DFT results

compound  symmetry  case  observed  functional  remark  result
tetragonal Pb2ZrRuO6  P4/mmm, No. 123  -  -  MACE-MPA-0 (machine-learned potential)  without LO-TO splitting  highest optical phonon frequency at Γ 695 cm-1
tetragonal YSc2InN4  I-4m2, No. 119  +2% biaxial strain in the (001) plane, other dimensions held  -  LAK  -  theoretical E_gap 1.40 eV
rhombohedral Ba2BiTaO6  R-3, No. 148  -  Ba2BiTaO6 (R-3): band gap = 3.2 eV (film, 40 nm, optical absorption)  B3LYP+D3(BJ)-ATM  -  theoretical E_gap 4.03 eV
monoclinic ScGaO3  C2/m, No. 12  -  -  GGA-PBEsol  -  atomic volume 11.0 Å³/atom
NiRu  P4/mmm  on the lattice of NiFe  -  GGA-PBEsol  -  C33 567.5 GPa; C44 275.6 GPa; largest local spin magnetic moment μ_spin 0.000 μ_B; Hill-averaged Poisson ratio 0.318; v_L (polycrystal) 7.549 km/s; polycrystalline transverse sound velocity 3.901 km/s
tetragonal MgLa2O4  I4/mmm, No. 139  +1.5% shear strain between [110] and [001]  -  GGA-PBEsol  -  average electron effective mass 0.55 m_e
NaBeSb  P63/mmc  -1.6% biaxial strain in the (0001) plane  unstrained NaBeSb (P63/mmc): volume = 23.10 Å³/atom (diffraction)  GGA-PBEsol  -  atomic volume 22.1 Å³/atom
tetragonal YLuAl2O6  I-42m, No. 121  at 10 GPa  -  PET-OMat-S (machine-learned potential)  -  lowest q = 0 optical phonon frequency ν_opt (minus sign if imaginary) -191.8 cm-1